Formula  Space group  System  measured  Theory  Remark  Result
fluorite-type cobalt disilicide  -  (110) face, 9.4 Å film  CoSi2 (Fm-3m): work function 4.4 eV (approximate mid-value of reported values)  DFT-PBE  -  vacuum work function 4.81 eV
monoclinic ZnBe2Cd2Mg3S8  P2  -  -  DFT-r2SCAN  -  ρ_calc 3.223 g/cm^3; mean distance to the closest neighbouring atom 2.299 Å; cell parameter a 5.424 Å; cell length b 11.00 Å; c-axis length 5.504 Å; lattice parameter β (conventional cell) 90.10 °
WMoN  P2/m  -  -  DFT-PBE  -  atomic volume 12.2 Å3/atom
HfPtSe2Te2  Pm  sheet, 2 layers  -  PBE+D3(BJ)  -  mean distance to the closest neighbouring atom 2.625 Å; thickness excluding van der Waals radii 9.934 Å; mean interlayer distance 6.272 Å
rhombohedral KRbBrI  R3m  neutral point defect Br(I), 28-atom cell, from the pure elements  -  DFT-PBEsol  doubtful: it includes the strain energy of another functional's geometry  ΔE_f -0.51 eV
fluorite-type In2Au  -  -  volume 22.91 Å³/atom (diffraction)  PET-OMAD-S (machine-learned potential)  -  atomic volume 23.3 Å3/atom
CdFe3O4  Fmmm  -  -  DFT-PBE  not the ground state  atomic volume 12.5 Å3/atom
monoclinic ordered MgS0.5Te0.5  Cm  (010) face, 4.3 Å film  -  DFT-PBE  -  mean distance to the closest neighbouring atom 2.474 Å; slab thickness d between the centres of the outermost atoms 3.612 Å; separation of the closest pair of atoms 2.382 Å
NaAgH2F4  C2/m  (010) surface, 5.3 Å film  -  DFT-PBEsol  -  CBM depth below vacuum 2.92 eV
rhombohedral ordered Ga0.5Al0.5Sb  R3m  (11-20) face, 6.5 Å film  -  HSEsol  -  E_vac − E_VBM 5.14 eV
orthorhombic titania  Pnma  -  TiO2 (anatase, I41/amd): smallest direct gap 3.5 eV  DFT-HSE06  -  calculated smallest direct gap 4.902 eV
α-magnesium dichloride  -  -  formation enthalpy -641.32 kJ/mol (298.15 K)  r²SCAN+D4  doubtful: it includes the strain energy of another functional's geometry  formation energy per atom -2.21 eV per atom
21R-silicon carbide  R3m  point defect Ga(Si) (site 2 of 7), 14.3% Ga  undoped SiC (21R, R3m): band gap 2.86 eV (4.2 K, indirect, exciton gap (exciton binding energy not added))  PW91  -  calculated maximum gap around the Fermi energy 0.808 eV; calculated E_LUMO − E_HOMO 0.000 eV
Ba3Al2Si2  Immm  (100) surface, 10.6 Å film  -  PBE+D3(BJ)  doubtful: it includes the strain energy of another functional's geometry  surface energy 0.97 J/m2
trigonal InSc2N3  P-3m1  point defect Sn(In), 1 in 6  -  SevenNet-0+D3(BJ) (machine-learned potential)  -  substitution energy E_sub 0.52 eV
L12 Pb3La  Pm-3m  -  -  rev-vdW-DF2  -  DOS within ~0.4 eV of E_F 0.564 states/eV per atom; G_Hill 18.41 GPa; Young's modulus (Voigt–Reuss–Hill average) 48.79 GPa; elastic constant C11 62.12 GPa; elastic constant C12 38.75 GPa; elastic constant C44 24.96 GPa
hcp scandium  P63/mmc  point defect Li(Sc), 1 in 36  -  DFT-PBEsol  -  substitution energy E_sub 0.70 eV
orthorhombic tin(II) sulfide  Pnma  (010) face, 6.0 Å film  SnS (Pnma): electron affinity 3.65 eV (single crystal, 300 K, XPS and IPES)  DFT-PBE  -  CBM depth below vacuum 4.17 eV
monoclinic hafnium dioxide  -  (001) face, 5.2 Å film  HfO2 (phase not stated): electron affinity 2.7 eV  DFT-PBE  -  CBM depth below vacuum 2.78 eV
monoclinic Mo2S2SeTe  Cm  sheet, 2 layers  -  PBE+D3(BJ)  -  cleavage energy 0.69 J/m2
orthorhombic NiPt2Pd  Pmmm  (110) face, 8.9 Å film  -  WC  -  DOS within ~0.2 eV of E_F 1.732 states/eV per atom; spin polarization around the Fermi energy -38.03 %; largest atomic spin magnetic moment 0.893 μ_B
rutile-type chromium dioxide  -  (100) face, 4.4 Å film  -  DFT-PBEsol  -  mean distance to the closest neighbouring atom 1.781 Å; slab thickness d between the centres of the outermost atoms 3.868 Å; separation of the closest pair of atoms 1.775 Å
triclinic Ga7P4As2Sb  P1  neutral point defect Cu(i), 28-atom cell  -  revPBE+D3(BJ)  -  calculated maximum gap around the Fermi energy 0.370 eV; calculated E_LUMO − E_HOMO 0.000 eV
rhombohedral Bi2Te2S  R3m  sheet, 2 layers  bulk Bi2Te2S (R-3m): band gap 0.22 eV (polycrystal, from the Seebeck coefficient against temperature)  DFT (LDA)  -  calculated band gap 0.30 eV
pyrite iridium ditelluride  -  (001) face, 13.1 Å film  -  DFT-PBE  -  DOS within ~0.2 eV of E_F 0.454 states/eV per atom
rhombohedral Ga2Li3  R-3m  (0001) face, 18.4 Å film  -  revPBE  -  vacuum work function 3.94 eV
trigonal palladium silicide  P31m  point defect Zn(Pd) (4-fold site), 1 in 18  -  PET-OMat-S (machine-learned potential)  -  substitution energy E_sub 1.28 eV
CuAl2-type NiTa2  -  (101) face, 7.5 Å film  -  DFT (LDA)  -  DOS within ~0.2 eV of E_F 1.133 states/eV per atom
monoclinic Al3Ga2ScN6  Cm  neutral point defect V(Al) (site 1 of 3), 36-atom cell  -  HSEsol  -  calculated maximum gap around the Fermi energy 1.999 eV; calculated E_LUMO − E_HOMO 0.758 eV; net magnetic moment of the simulation cell (spin only) 3 μ_B; largest atomic spin magnetic moment 0.588 μ_B
rhombohedral ordered Ge1.5Si1.5N4  R3  neutral point defect V(Ge), 28-atom cell  -  DFT-PBE  -  calculated maximum gap around the Fermi energy 2.456 eV; calculated E_LUMO − E_HOMO 0.000 eV
trigonal Sn3Si5C4Ge4  P3m1  neutral point defect V(Sn) (next to 3 C), 48-atom cell  -  TPSS  -  DOS within ~0.4 eV of E_F 0.205 states/eV per atom
hexagonal Y2MgC2  P-6m2  (11-20) face, 3.7 Å film  -  DFT-r2SCAN  -  calculated band gap 0.00 eV